| Formula | Symmetry | System | experimental value | Theory | Result |
|---|---|---|---|---|---|
| Ga2Pd5Mg | No. 139 | in the unit cell of MgPd5Cd2 | - | r²SCAN | bulk modulus B0 92 GPa |
| Pt3Rh | No. 221 | (001) biaxial strain, ε = +1.2% | - | PET-OMat-S (machine-learned potential) | lowest Γ-point phonon frequency excluding acoustic modes (imaginary reported as negative) 111.4 cm⁻¹ |
| C12H14N2O2S4 | No. 14 | - | volume = 11.36 Å³/atom (296 K, diffraction) | HSE06+D3 | V/N 11.2 A^3/atom |
| CuBa2Si2O7 | No. 113 | - | - | AK13 | highest spin magnetic moment among all atomic sites 0.682 Bohr magnetons |
| ScY2LaP4 | No. 74 | (001) biaxial strain, ε = -1.5% | - | HSE | calculated bandgap 0.00 eV |
| CdPbTe2 | P4/mmm | - | - | WC | V/N 30.3 A^3/atom |
| C16H6Cl2N4 | No. 14 | external pressure of 3 GPa | - | rVV10 | harmonic mean of the directional hole effective masses 1.980 m_e |
| SnAg2SbBi2 | No. 8 | - | - | GGA-PBEsol | bulk modulus B0 67 GPa |